Q: What does DFT-r2SCAN give for B19 TiAu martensite (uniaxial strain ∥ [010]: -0.75%)?
A: The unit-cell parameter a is 4.611 Å, the unit-cell parameter b is 2.961 Å, the lattice constant c is 4.940 Å, the crystal density is 12.05 g/cc, the mean nearest-neighbour distance is 2.831 Å and the d_min(Au–first shell) is 2.831 Å.
Measurements on TiAu (Pmma) find a = 4.6, b = 2.93, c = 4.85 Å (powder, X-ray diffraction, on the paper's own axes).

Task: estimate the DFT-PBEsol result for CsSrH3 (#221).
Answer: unit-cell parameter a 4.802 Å, crystal density 3.352 g/cc, mean nearest-neighbour distance 2.600 Å, d_min(Cs–first shell) 3.396 Å and distance from Cs to its farthest first-shell neighbor 3.396 Å

Task: estimate the DFT-r2SCAN result for Ba3CaSn2O9 (#164).
Answer: unit-cell parameter a 5.970 Å, lattice constant c 7.421 Å, crystal density 6.042 g/cc and mean nearest-neighbour distance 2.247 Å

Q: What does r²SCAN+D3(BJ) give for In5Ga3Se8 (P3m1) (-1% uniaxial strain along [11-20])?
A: The unit-cell parameter a is 3.914 Å, the lattice constant c is 33.41 Å, the crystal density is 5.336 g/cc, the mean nearest-neighbour distance is 2.564 Å, the d_min(Se–first shell) is 2.498 Å and the distance from Se to its farthest first-shell neighbor is 2.620 Å.

Q: What does DFT-r2SCAN give for Ge6Se5Te (#12) (under 1 GPa pressure)?
A: The unit-cell parameter a is 17.50 Å, the unit-cell parameter b is 3.964 Å, the lattice constant c is 8.190 Å, the crystal density is 5.743 g/cc, the mean nearest-neighbour distance is 2.682 Å and the d_min(Te–first shell) is 2.910 Å.

Q: What does r²SCAN+D3(BJ) give for Sc2GeAt2 (#166) (-2% biaxial strain parallel to (0001))?
A: The unit-cell parameter a is 3.971 Å, the lattice constant c is 31.69 Å, the crystal density is 6.705 g/cc, the mean nearest-neighbour distance is 2.852 Å, the d_min(Ge–first shell) is 2.713 Å and the distance from Ge to its farthest first-shell neighbor is 2.713 Å.

Q: What does DFT-r2SCAN give for ordered SrRhGe0.5Si0.5 (#99)?
A: The unit-cell parameter a is 4.109 Å, the lattice constant c is 8.940 Å, the crystal density is 5.301 g/cc, the mean nearest-neighbour distance is 2.676 Å, the d_min(Rh–first shell) is 2.366 Å and the distance from Rh to its farthest first-shell neighbor is 2.464 Å.

Task: estimate the DFT-r2SCAN result for WAg2Ni2 (#12).
Answer: unit-cell parameter a 8.720 Å, lattice constant c 6.526 Å, crystal density 12.10 g/cc, mean nearest-neighbour distance 2.516 Å, lattice angle β of the conventional cell 131.2 deg and d_min(W–first shell) 2.469 Å

Task: estimate the DFT-PBEsol result for Mn5Co (#65) (remark: doubtful: the run may have ended in a false, metastable or unconverged electronic or spin state).
Answer: unit-cell parameter a 3.442 Å, unit-cell parameter b 10.38 Å, crystal density 9.023 g/cc and mean nearest-neighbour distance 2.425 Å

Q: What does DFT-PBEsol give for TiVO4 (#19)?
A: The unit-cell parameter a is 5.082 Å, the unit-cell parameter b is 5.377 Å, the lattice constant c is 9.018 Å, the crystal density is 4.389 g/cc and the mean nearest-neighbour distance is 1.841 Å.

Q: What does DFT-r2SCAN give for CoCu2Al4 (#12) (+3% biaxial strain parallel to (001))?
A: The unit-cell parameter a is 8.590 Å, the unit-cell parameter b is 2.857 Å, the lattice constant c is 7.607 Å, the crystal density is 5.228 g/cc, the mean nearest-neighbour distance is 2.538 Å and the d_min(Cu–first shell) is 2.612 Å.

Task: estimate the DFT-r2SCAN result for Ba2IrAu (#160).
Answer: unit-cell parameter a 4.597 Å, lattice constant c 25.44 Å, crystal density 7.103 g/cc and mean nearest-neighbour distance 2.999 Å

Task: estimate the DFT-PBEsol result for Cs2RbAsF6 (#225).
Answer: unit-cell parameter a 9.388 Å, crystal density 4.336 g/cc and mean nearest-neighbour distance 2.369 Å

Q: What does r²SCAN+rVV10 give for WTa3Te8 (#187) (under 8 GPa pressure)?
A: The unit-cell parameter a is 3.528 Å, the lattice constant c is 26.25 Å, the crystal density is 10.26 g/cc, the mean nearest-neighbour distance is 2.735 Å, the d_min(W–first shell) is 2.704 Å and the distance from W to its farthest first-shell neighbor is 2.704 Å.

Task: estimate the DFT-HSE06 result for chalcopyrite AgGaTe2 (+1% biaxial strain parallel to (001)).
Answer: unit-cell parameter a 6.438 Å, lattice constant c 11.99 Å, crystal density 5.783 g/cc, mean nearest-neighbour distance 2.687 Å, d_min(Te–first shell) 2.646 Å and distance from Te to its farthest first-shell neighbor 2.810 Å
As measured, unstrained AgGaTe2 (chalcopyrite, I-42d) has a = 6.301, c = 11.96 Å (298 K) and a density of 6.05 g/cm³ (X-ray).

Q: What does DFT-r2SCAN give for Ag3BiSe4 (#121) (+2.4% biaxial strain parallel to (001))?
A: The unit-cell parameter a is 6.250 Å, the lattice constant c is 11.65 Å, the crystal density is 6.190 g/cc, the mean nearest-neighbour distance is 2.632 Å, the d_min(Se–first shell) is 2.616 Å and the distance from Se to its farthest first-shell neighbor is 2.720 Å.

Task: estimate the DFT-HSE06 result for Cd3Sn3S4Se2 (C2/m).
Answer: unit-cell parameter a 17.65 Å, unit-cell parameter b 4.060 Å, lattice constant c 8.062 Å, crystal density 5.764 g/cc, mean nearest-neighbour distance 2.740 Å and lattice angle β of the conventional cell 102.3 deg

Task: estimate the DFT-PBEsol result for YGeSi (#63).
Answer: unit-cell parameter a 3.964 Å, unit-cell parameter b 15.98 Å, lattice constant c 3.798 Å, crystal density 5.234 g/cc and mean nearest-neighbour distance 2.676 Å

Task: estimate the DFT-r2SCAN result for Ta3W13 (Amm2) (-1% uniaxial strain along [010]).
Answer: unit-cell parameter a 6.403 Å, unit-cell parameter b 8.943 Å, lattice constant c 9.071 Å, crystal density 18.75 g/cc, mean nearest-neighbour distance 2.742 Å and d_min(W–first shell) 2.729 Å

Task: estimate the DFT-r2SCAN result for Ni7GaAs2 (#139) (-1% biaxial strain parallel to (001)).
Answer: unit-cell parameter a 3.597 Å, lattice constant c 18.92 Å, crystal density 8.552 g/cc, mean nearest-neighbour distance 2.366 Å, d_min(Ga–first shell) 2.500 Å and distance from Ga to its farthest first-shell neighbor 2.543 Å

Q: What does DFT-HSE06 give for ordered In0.375Ga0.125Al0.5Sb0.125As0.875 (#6)?
A: The unit-cell parameter a is 7.226 Å, the unit-cell parameter b is 4.161 Å, the lattice constant c is 13.84 Å, the crystal density is 4.737 g/cc, the mean nearest-neighbour distance is 2.512 Å and the lattice angle β of the conventional cell is 100.2 deg.

Task: estimate the DFT-HSE06 result for ordered Rb0.5Na2.5As (#71) (-1% biaxial strain parallel to (010)).
Answer: unit-cell parameter a 4.939 Å, unit-cell parameter b 8.976 Å, lattice constant c 11.37 Å, crystal density 2.309 g/cc, mean nearest-neighbour distance 3.018 Å and d_min(Rb–first shell) 3.785 Å

Q: What does DFT-r2SCAN give for TaMoN (#129) (uniaxial strain ∥ [001]: +1%)?
A: The unit-cell parameter a is 3.074 Å, the lattice constant c is 7.908 Å, the crystal density is 12.93 g/cc, the mean nearest-neighbour distance is 2.204 Å, the d_min(N–first shell) is 2.201 Å and the distance from N to its farthest first-shell neighbor is 2.293 Å.
In experiments on unstrained TaMoN (P4/nmm), a = 3.081, c = 7.8 Å (diffraction).

Q: What does DFT-PBEsol give for ZrWCoSi2 (#119) (+3% biaxial strain parallel to (001))?
A: The unit-cell parameter a is 3.844 Å, the lattice constant c is 10.37 Å, the crystal density is 8.455 g/cc, the mean nearest-neighbour distance is 2.471 Å, the d_min(Zr–first shell) is 2.951 Å and the distance from Zr to its farthest first-shell neighbor is 2.951 Å.

Q: What does DFT-PBEsol give for ordered Zr0.5Ti0.5Ag4 (#12)?
A: The unit-cell parameter a is 5.052 Å, the unit-cell parameter b is 14.31 Å, the lattice constant c is 5.048 Å, the crystal density is 9.799 g/cc, the mean nearest-neighbour distance is 2.831 Å and the lattice angle β of the conventional cell is 111.5 deg.

Q: What does DFT-r2SCAN give for Ge3Sn4C3 (#160) (under 5 GPa pressure)?
A: The unit-cell parameter a is 3.262 Å, the lattice constant c is 58.99 Å, the crystal density is 6.680 g/cc, the mean nearest-neighbour distance is 2.169 Å, the d_min(Sn–first shell) is 2.154 Å and the distance from Sn to its farthest first-shell neighbor is 3.262 Å.

Task: estimate the DFT-HSE06 result for SrMgO4 (#5) (+1% biaxial strain parallel to (100)).
Answer: unit-cell parameter a 6.455 Å, unit-cell parameter b 3.856 Å, lattice constant c 6.712 Å, crystal density 3.915 g/cc, mean nearest-neighbour distance 1.751 Å and d_min(O–first shell) 1.477 Å

Q: What does DFT-r2SCAN give for HfNbCoSi2 (C2/m) (-3% biaxial strain in the (010) plane)?
A: The unit-cell parameter a is 9.334 Å, the unit-cell parameter b is 3.930 Å, the lattice constant c is 8.914 Å, the crystal density is 9.010 g/cc, the mean nearest-neighbour distance is 2.383 Å and the d_min(Si–first shell) is 2.229 Å.

Task: estimate the DFT-HSE06 result for InGa5P2As4 (Pm).
Answer: unit-cell parameter a 6.961 Å, unit-cell parameter b 4.012 Å, lattice constant c 9.849 Å, crystal density 4.981 g/cc, mean nearest-neighbour distance 2.428 Å and lattice angle β of the conventional cell 90.03 deg

Task: estimate the DFT-HSE06 result for Sr2Ca2P2Se (#139) (under 1 GPa pressure).
Answer: unit-cell parameter a 5.169 Å, lattice constant c 15.93 Å, crystal density 3.092 g/cc, mean nearest-neighbour distance 2.794 Å and average distance from the P site to its 9 nearest neighbors 3.467 Å

Q: What does DFT-r2SCAN give for Pb2CdSTe2 (#139)?
A: The unit-cell parameter a is 4.563 Å, the lattice constant c is 18.10 Å, the crystal density is 7.173 g/cc and the mean nearest-neighbour distance is 2.755 Å.

Task: estimate the DFT-r2SCAN result for Sc3Zn4Si4 (Immm) (-3.6% uniaxial strain along [010]).
Answer: unit-cell parameter a 4.047 Å, unit-cell parameter b 6.312 Å, lattice constant c 13.80 Å, crystal density 4.792 g/cc, mean nearest-neighbour distance 2.523 Å and d_min(Zn–first shell) 2.389 Å